Calculated properties

We ran GW (G0W0 from r2SCAN) on AlAsGaP (space group Pmm2, no. 25) (pressurized to 3 GPa) and found that its calculated band gap is 1.91 eV. We ran HSE06 on CoPd2Zn (space group P4mm) and found that its calculated band gap is 0.00 eV. We ran HSE06 on AlGePt$_{5}$ (space group P4/mmm, no. 123) (in the Pt$_{5}$InGe lattice) and found that its calculated band gap is 0.00 eV. We ran WC on HfO (space group I41md) and found that its calculated band gap is 0.00 eV. We ran HSE06 on LaZnGa2Al4 (space group P4/mmm) and found that its calculated band gap is 0.00 eV. We ran HSE06 on As$_{2}$S$_{2}$Sb$_{4}$Se (space group P1, no. 1) (Cm-type ordering) and found that its calculated band gap is 0.00 eV. We ran HSE06 on Hf$_{5}$Sc (space group Cm, no. 8) (pressurized to 1 GPa) and found that its calculated band gap is 0.00 eV. When InAl4As4Sb (space group R3m) is calculated with WC, the calculated band gap is 0.57 eV. When K$_{2}$N$_{6}$TaZr (space group I4/mmm, no. 139) is calculated with r²SCAN, the calculated band gap is 0.00 eV. When Mg$_{4}$O$_{7}$Zn$_{3}$ (space group R-3m, no. 166) (pressurized to 2 GPa) is calculated with PBEsol, the calculated band gap is 2.41 eV. When Hg$_{2}$Pb$_{3}$Se$_{2}$Te$_{3}$ (space group Immm, no. 71) is calculated with r²SCAN, the calculated band gap is 0.00 eV. We ran RS-DDH on Bi2O2S (space group Pnnm) (at 1.5 GPa) (remark: doubtful: the cell's symmetry or starting geometry may have kept it from a lower structure) and found that its calculated band gap is 1.35 eV. When Ba$_{2}$Cl$_{2}$PTl (space group P-6m2, no. 187) ([1-100] axis strained uniaxially by -1.5%) is calculated with rev-vdW-DF2, the calculated band gap is 0.47 eV. When Ag$_{2}$CuPS$_{4}$ (space group I-42m, no. 121) is calculated with HSE06, the calculated band gap is 1.90 eV. We ran LDA on C6H6N2O5 (space group P21/c) (at 4 GPa) and found that its calculated band gap is 2.41 eV. When CaIrO3-type GeMgO$_{3}$ is calculated with HSE06, the calculated band gap is 4.81 eV. As measured, GeMgO3 (Pbca) has an optical gap of 5.68 eV (polycrystal, 295 K, diffuse reflectance). We ran HSE06+D3(BJ) on C14H16N2Te6 (space group P-1) (at 4 GPa) and found that its calculated band gap is 0.64 eV. We ran LDA on CoGe$_{2}$NiSi$_{2}$ (space group R3m, no. 160) and found that its calculated band gap is 0.00 eV. When BaCa3O4 (space group Pm-3m) (on the lattice of SrCa3O4) is calculated with LDA, the calculated band gap is 1.74 eV. We ran HISS on MoS$_{3}$ (space group Cmcm, no. 63) and found that its calculated band gap is 0.00 eV. When IO$_{6}$SrTl (space group P312, no. 149) (under uniaxial strain of -3% in the [1-100] direction, other dimensions fixed) is calculated with r²SCAN, the calculated band gap is 2.39 eV. When MoP$_{2}$ (space group Cmc2$_{1}$, no. 36) ([100] axis strained uniaxially by -1.5%) is calculated with HSE06, the calculated band gap is 0.00 eV. When unstrained MoP2 (orthorhombic Cmc21) is measured, the band gap is 0 eV (metallic, no gap). We ran B3LYP on ordered HgTe$_{0.375}$Se$_{0.625}$ (space group Cm, no. 8) and found that its calculated band gap is 0.72 eV. We ran HSE06 on Be$_{4}$Se$_{5}$TeZn$_{2}$ (space group P3m1, no. 156) ((0001)-plane biaxial strain: -0.5%) and found that its calculated band gap is 2.86 eV.